compound & space group & system & theory & remark & result & lab value \\
\hline
MoSnTe4 & P-6m2 & - & TPSS & - & computed band gap 0.00 eV & - \\
CrSBr & - & sheet, -1.2% uniaxial strain in its plane, at right angles to a shortest lattice vector & r²SCAN & - & net moment 1.00 μB per atom & - \\
Sc2GaAlO6 & No. 8 & - & GGA-PBE & - & energy of formation -2.86 eV per atom & - \\
MnFeCo2 & No. 99 & - & r²SCAN & - & density of states within about 0.2 eV of the Fermi level 0.745 states/eV per atom; mean Fermi velocity 3.256 10⁵ m/s; spin polarisation near the Fermi level -31.17 %; largest spin moment on one atom 2.951 μB & - \\
cubic perovskite CaVO3 & - & at a pressure of 3 GPa & GGA-PBE & - & density of states within about 0.2 eV of the Fermi level 0.316 states/eV per atom; spin polarisation near the Fermi level 14.70 % & - \\
Lu2Sc2Si3 & P-6m2 & at 8 GPa & PW91 & - & density of states within about 0.2 eV of the Fermi level 0.623 states/eV per atom & - \\
K2SnBr6 & No. 225 & at a pressure of 2 GPa & GGA-PBE & - & volume 31.3 Å³ per atom & - \\
PtCuAl3 & No. 156 & (0001)-plane biaxial strain: -1% & PET-OMAD-S (machine-learned potential) & without LO-TO splitting & top optical phonon 358 cm⁻¹ & - \\
ScAlO3 & No. 161 & - & r²SCAN & - & bulk modulus 195 GPa & ScAlO3 (GdFeO3-type perovskite, Pnma): bulk modulus = 218 GPa (isothermal, from high-pressure compression) \\
ZrTi3Mo4Si8 & No. 5 & - & GGA-PBEsol & - & energy of formation -0.42 eV per atom & - \\
SbFeO3 & No. 160 & +0.75% [0001] uniaxial strain & SevenNet-l3i5 (machine-learned potential) & - & volume 13.7 Å³ per atom & - \\
CdZn3Se3Te & No. 25 & - & GGA-PBE & - & computed band gap 0.70 eV & - \\
Ga4AlN5 & R-3m & - & GGA-PBEsol & - & computed smallest direct gap 1.568 eV & Al0.2Ga0.8N (alloy, P63mc): band gap = 3.81 eV (film, photoluminescence peak) \\
Mn2FeNi & No. 123 & - & GGA-PBEsol & - & density of states within about 0.2 eV of the Fermi level 0.985 states/eV per atom; mean Fermi velocity 2.354 10⁵ m/s; spin polarisation near the Fermi level 28.63 %; largest spin moment on one atom 2.800 μB & - \\
Sr2NbSnO6 & No. 83 & - & MACE-MPA-0 (machine-learned potential) & - & lowest optical phonon at the zone centre (negative if imaginary) 24.52 cm⁻¹ & - \\
TaMo2CN2 & No. 8 & (100)-plane biaxial strain: +0.8% & GGA-PBEsol & - & density of states within about 0.2 eV of the Fermi level 0.295 states/eV per atom; energy relative to the unstrained cell 2.937 meV/atom; mean in-plane stress, positive in tension 5.829 GPa & - \\
Zr4AlN3 & P63/mmc & - & MACE-MPA-0 (machine-learned potential) & - & energy of formation -1.39 eV per atom & - \\
ZnGe2SnO5 & No. 156 & - & SevenNet-0 (machine-learned potential) & doubtful: it includes the strain energy of another functional's geometry & energy of formation -1.18 eV per atom & - \\
ScMn5Sn2C2 & No. 139 & - & PW91 & doubtful: it includes the strain energy of another functional's geometry & energy of formation -0.11 eV per atom & - \\
LaYNb2O8 & No. 3 & (100)-plane biaxial strain: +1.5% & r²SCAN & - & lattice constant a 5.138 Å; lattice constant b 5.659 Å; lattice constant c 5.491 Å; density 5.662 g/cm³; mean distance to the nearest neighbour 1.984 Å; shortest distance from Nb to its first shell of neighbours 1.852 Å & - \\
SrBaF4 & No. 123 & - & GGA-PBE & - & static permittivity 8.3 & - \\
AuInTe2 & No. 187 & - & PBE+D3(BJ) & - & density 6.997 g/cm³; mean distance to the nearest neighbour 2.795 Å; lattice constant a 4.681 Å; lattice constant c 21.27 Å; mean distance from the In site to its first shell of neighbours 2.905 Å & - \\
HfTi3Si2Ge2 & No. 6 & - & PET-OMAD-S (machine-learned potential) & - & lowest optical phonon at the zone centre (negative if imaginary) 113.7 cm⁻¹ & - \\
Pb2HfTiO6 & No. 25 & - & r²SCAN & doubtful & mean electron mass 1.21 electron masses & - \\